Calculations on WReS3Te (space group P3m1) (applied [0001]–[1-100] shear of +2.25%) with HSE06+D3(BJ) yield a calculated band gap of 0.00 eV.
With B3LYP, we obtain for ZnCu2SiS4 (space group Pmn21) a calculated band gap of 3.02 eV. In experiments on it, the optical gap is 3.25 eV (orthorhombic wurtz-stannite, optical band edge).
With HSE06+D3, we obtain for γ-indium monoselenide a calculated band gap of 1.22 eV. In experiments on it, the band gap is 1.32 eV (rhombohedral, indirect).
With DD-r²SCANH, we obtain for ZrPtS3Se (space group Cm) a calculated band gap of 0.95 eV.
Calculations on InGaTe2 (space group P4/mmm) (at 1.5 GPa) with DFT (r2SCAN) yield a calculated band gap of 0.00 eV.
Calculations on CoNiCuAl2 (space group P3m1) (applied [0001]–[1-100] shear of +3%) with hybrid DFT (HSE06) yield a calculated band gap of 0.00 eV.
Calculations on Ag2NiGeS4 (space group I-4) with hybrid DFT (HSE06) (remark: doubtful: the run may have ended in a false, metastable or unconverged electronic or spin state) yield a calculated band gap of 0.00 eV.
Calculations on KNa2Au3As2 (space group R-3m) with N12-SX yield a calculated band gap of 0.56 eV.
With HISS, we obtain for CaSn2 (space group Cmcm) a calculated band gap of 0.00 eV.
Calculations on KZnSb (space group P63/mmc) with M06-SX yield a calculated band gap of 1.30 eV.
Calculations on SnPbSi2O8 (space group C2/m) (lattice fixed to that of SnGeSi2O8) with hybrid DFT (HSE06) yield a calculated band gap of 4.39 eV.
Calculations on La2AuGe (space group Amm2) with optB88-vdW yield a calculated band gap of 0.00 eV.
With hybrid DFT (HSE06), we obtain for K2ThCu2S4 (space group C2/m) (+1.5% (100) biaxial strain, out-of-plane dimension fixed) a calculated band gap of 2.09 eV. As measured, unstrained K2ThCu2S4 (C2/m) has an optical gap of 2.17 eV (at an unstated temperature, by optical spectroscopy).
Calculations on Mg3ZnO (space group Pm-3m) with DFT (r2SCAN) yield a calculated band gap of 0.00 eV.
With optB88-vdW, we obtain for CoPdAgIn (space group Pmmm) (lattice fixed to that of PtPdAgIn) a calculated band gap of 0.00 eV.
With hybrid DFT (HSE06), we obtain for La2TlTe (space group Cmcm) a calculated band gap of 0.00 eV.
With hybrid DFT (HSE06), we obtain for KCaSb (space group P63/mmc) (on the lattice of KSrSb) a calculated band gap of 0.89 eV.
With GW (G0W0 from HSE06), we obtain for zinc selenide (under uniaxial strain of +1.5% in the [001] direction) a calculated band gap of 2.87 eV. As measured, unstrained ZnSe (F-43m) has a band gap of 2.8 eV (0 K).
Calculations on copper(I) cyanide (space group P6mm) with HSE06+D3 yield a calculated band gap of 2.96 eV.
Calculations on Mg3Nb2O8 (space group R-3m) with revM11 yield a calculated band gap of 11.93 eV.
Calculations on AgGeSeS2 (space group C2/m) (biaxial ε_∥ = +1.5%, (001) plane) with HSE06+D3(BJ) yield a calculated band gap of 0.00 eV.
Calculations on Sn2TaNbO7 (space group Cm) with optB86b-vdW yield a calculated band gap of 1.76 eV.
With hybrid DFT (HSE06), we obtain for CsZnBiF6 (space group P312) (biaxial ε_∥ = -0.5%, (10-10) plane) a calculated band gap of 5.89 eV.
Calculations on MgHg2WN4 (space group I-42m) with GW (G0W0 from r²SCAN) yield a calculated band gap of 0.87 eV.
Calculations on CdPbF6 (space group R-3) with hybrid DFT (HSE06) yield a calculated band gap of 3.75 eV.
Calculations on Sr2SeS2 (space group C2/m) (lattice fixed to that of Ba2SeS2) with DFT (LDA) yield a calculated band gap of 1.12 eV.
Calculations on zinc-blende AlAs (space group F-43m) (-0.75% biaxial strain in the (110) plane) with evGW0@r²SCAN yield a calculated band gap of 2.17 eV. Experiment gives unstrained AlAs (F-43m) a band gap of 2.23 eV.
Calculations on KAg2SbCl6 (space group R-3) with r²SCAN0 yield a calculated band gap of 5.08 eV.
Calculations on In4AlAs5 (space group I-4m2) with hybrid DFT (HSE06) yield a calculated band gap of 0.75 eV.
With HSEsol, we obtain for CaPtGe (space group Imm2) a calculated band gap of 0.00 eV.
With hybrid DFT (HSE06), we obtain for ZrTiSe3Te (space group P3m1) a calculated band gap of 0.00 eV.
With hybrid DFT (HSE06), we obtain for Mg2Al2O5 (space group Ima2) a calculated band gap of 5.03 eV.